Ta5WCo4 in P4/mmm by PET-OMat-S (machine-learned potential) => volume 15.1 Å³/atom
Ti5Ge2Si3 in P2/m, at 4.5 GPa by DFT-r2SCAN => volume 14.4 Å³/atom
C4H2N10O7 in Pc, at 3 GPa by HSE06+D3(BJ) (remark: doubtful: the cell isn't fully relaxed) => volume 9.7 Å³/atom; vs experimental value: C4H2N10O7 (Pc) at ambient pressure: volume = 10.80 Å³/atom (173 K, diffraction)
C4MnNS5 in C2/c by rVV10 => volume 22.1 Å³/atom
Rh4Sb4SeS3 in R3 by DFT-r2SCAN => volume 19.0 Å³/atom
Ag3PdLa4 in Pmm2, +0.75% biaxial strain in the (001) plane by DFT-PBEsol => volume 26.8 Å³/atom
VMnFeGa in F-43m, +2.4% uniaxial strain along [111] by PET-OMat-S (machine-learned potential) => volume 12.1 Å³/atom
Zr3S4SeTe in P3m1 by r2SCAN+D3(BJ) => volume 24.4 Å³/atom
ZnAg2GeSe4 in Pmn2_1 by DFT-PBEsol => volume 24.2 Å³/atom
CoNi in Pmma by DFT (LDA) => volume 10.0 Å³/atom
SnW4V4 in Imm2 by MACE-MPA-0 (machine-learned potential) => volume 15.5 Å³/atom
zincblende IrN by DFT-r2SCAN => volume 12.4 Å³/atom
Ru3V in Pm-3m by DFT-PBEsol => volume 13.3 Å³/atom
Mo2Zr2CN3 in Imm2, -0.5% uniaxial strain along [010] by DFT-PBEsol => volume 11.1 Å³/atom
In6Mg2SrBa in C222, -3% biaxial strain in the (001) plane by DFT-PBEsol => volume 26.8 Å³/atom
Bi2SnHg in P4/mmm by DFT-r2SCAN => volume 30.8 Å³/atom